First-principles data

At the BLYP level, NbTi3O8 in C2/m (+1.2% biaxial strain in the (100) plane) (remark: doubtful: the average over energy may be far from the value at the Fermi level itself, and can even change the other way) shows a N(E) within ~0.4 eV of EF of 0.370 states/eV per atom.
At the MACE-MPA-0 (machine-learned potential) level, FeCoPt2 in I-4m2 shows a Hill shear modulus of 86.86 GPa, a VRH Young's modulus of 230.3 GPa, an elastic tensor component C11 of 278.2 GPa, an elastic tensor component C12 of 206.6 GPa, an elastic tensor component C13 of 172.5 GPa and an elastic tensor component C33 of 325.4 GPa.
At the DFT (PBE) level, γ-nickel (under biaxial strain of -1% in the (111) plane) shows a N(E) within ~0.2 eV of EF of 1.559 states/eV per atom, a Fermi velocity averaged over the Fermi surface of 2.968 10⁵ m/s, a spin polarization near EF of -78.59 %, a largest local spin magnetic moment μ_spin of 0.661 μB, an energy relative to the unstrained structure of 2.713 meV per atom and an average in-plane stress (σxx + σyy)/2 (tensile > 0) of -4.344 GPa. Experiment gives unstrained Ni (fcc, Fm-3m) an ordered moment of 0.6 μB (for Ni, 0 K, neutron diffraction).
According to DFT (PBEsol), CsCl-type RbBr in Pm-3m has a crystallographic density Dx of 4.064 g/cm3, an average nearest-neighbour interatomic distance of 3.527 Å, a unit cell dimension a of 4.073 Å and an average Rb-site bond length (8 nearest neighbors) of 3.527 Å. In the lab, RbBr (Fm-3m) shows a density of 3.4 g/cm³.
At the DFT (PBE) level, CoCuNi2 in P2/m (-2.4% axial strain in the [010] direction) shows a N(E) within ~0.2 eV of EF of 1.248 states/eV per atom, a Fermi velocity averaged over the Fermi surface of 2.507 10⁵ m/s, a spin polarization near EF of -70.41 % and a largest local spin magnetic moment μ_spin of 1.654 μB.
According to GW (G0W0@PBE), SnSiO4 in Cmmm (+6.75% shear strain between [001] and [010]) has a calculated band gap of 4.25 eV.
At the r2SCAN+D4 level, w-boron nitride in P63mc shows a lowest optical phonon frequency at Γ (imaginary shown as negative) of 487.9 cm⁻¹ and an orientationally averaged electronic relative permittivity εr,∞ of 4.456. Measurements on BN (cubic, F-43m) find an electronic permittivity of 4.5 (300 K).
According to HSE06@PBE, Ga6AlP2As5 in Cm (remark: doubtful: the k-mesh, or the interpolation on it, may be too coarse) has a calculated band gap of 1.48 eV.
According to PBE+D3, gamma-silicon nitride in Fd-3m (remark: doubtful: it includes the strain energy of another functional's geometry) has an E_f of -1.06 eV/atom. In experiments on it, the formation enthalpy is -776 kJ/mol (powder, oxide melt drop solution calorimetry).
At the PBE+D3(BJ) level, cadmium chloride in R-3m (under biaxial strain of +1.5% in the (0001) plane) shows a calculated direct band gap of 3.443 eV. Measurements on unstrained CdCl2 (R-3m) find a band gap of 6.4 eV (single crystal, near-normal-incidence reflectance).
According to PET-MAD-S 1.6+D3(BJ) (machine-learned potential), h-scandium nitride in P63/mmc has a mean atomic volume of 13.2 A^3/atom. In the lab, ScN (Fm-3m) shows a volume of 10.94 Å³/atom (diffraction).
According to DFT (PBEsol), B20 cobalt monosilicide (under biaxial strain of -0.5% in the (001) plane) has a crystallographic density Dx of 6.832 g/cm3, an average nearest-neighbour interatomic distance of 2.301 Å, a minimum first-shell distance around Si of 2.301 Å, a longest Si bond length in the first coordination shell of 2.725 Å and a relative change in the (001) interplanar spacing of 0.403 %. In experiments on unstrained CoSi (P213), the density is 6.582 g/cm³ (X-ray).